First-principles data

1. ZnTe (zinc telluride) (F-43m): HSE06 theoretical E_gap 2.23 eV; vs expt.: band gap = 2.26 eV (cubic, 300 K)
2. ScLiAsH (P-6m2): PBE formation energy -0.77 eV per atom
3. TiCl3 (titanium(III) chloride) (C2/c): r2SCAN+U+rVV10 (remark: the magnetic order is undecided) magnetization M 0.00 μB per atom
4. CdK2O2 (Pbcn): r2SCAN+rVV10 average volume per atom 18.7 Å3/atom; vs expt.: volume = 19.20 Å³/atom (diffraction)
5. Be2Ni3Tm (P6/mmm): PBE formation energy -0.50 eV per atom
6. Fe3GeO6 (Cc): r2SCAN+U formation energy -1.69 eV per atom
7. cubic tripotassium antimonide: r2SCAN formation energy -0.54 eV per atom; vs expt.: K3Sb (P63/mmc): formation enthalpy = -180 kJ/mol, or -0.47 eV/atom (298 K, thermochemical tables)
8. Ca2AsI (R-3m): HSEsol formation energy -1.58 eV per atom
9. NaAlO2 (I-42d): r2SCAN crystal density 2.81 g cm⁻³, energy relative to the most stable decomposition products 12 meV/atom, atomisation energy per atom 5.39 eV per atom; vs expt.: NaAlO2 (β, Pna21): density = 2.693 g/cm³
10. UTl6O12 (R-3): PBEsol crystal density 10.22 g cm⁻³
11. V2CH (R-3m): PBE average volume per atom 8.5 Å3/atom
12. Au4Li5O8F (C2/m): r2SCAN crystal density 8.08 g cm⁻³, atomisation energy per atom 3.69 eV per atom
13. MnCuNaO4 (Pm): r2SCAN+U crystal density 4.28 g cm⁻³
14. MnWO4 (manganese(II) tungstate) (Cmcm): r2SCAN+U average volume per atom 14.3 Å3/atom; vs expt.: MnWO4 (P2/c): volume = 11.53 Å³/atom (diffraction)
15. Hg6Si2O7 (C2/m): PBE crystal density 8.31 g cm⁻³, energy relative to the most stable decomposition products -19 meV/atom, atomisation energy per atom 3.39 eV per atom; vs expt.: density = 9.4 g/cm³ (edgarbaileyite, directly measured)
16. Fe3GaAs (P-6m2): r2SCAN formation energy 0.05 eV per atom
17. FeBe3 (P63/mmc), no spin: r2SCAN formation energy -0.02 eV per atom
18. Nb2NH (P6_3/mmc): r2SCAN crystal density 7.99 g cm⁻³, atomisation energy per atom 5.76 eV per atom, density of states at the Fermi level 0.24 per eV per atom
19. SiHBr3 (P6_3): r2SCAN+D4 magnetization M 0.00 μB per atom
20. MoY2O6 (C2/m): HSE06 theoretical Eg (direct) 2.91 eV
21. Li2SiAs2 (I-42d): r2SCAN magnetization M 0.00 μB per atom
22. NaCl (table salt) (R3m): r2SCAN magnetization M 0.00 μB per atom
23. WMoOBr7 (P1): r2SCAN+rVV10 formation energy -0.87 eV per atom
24. PbBaRa (Pnma): r2SCAN+rVV10 crystal density 6.85 g cm⁻³, atomisation energy per atom 2.99 eV per atom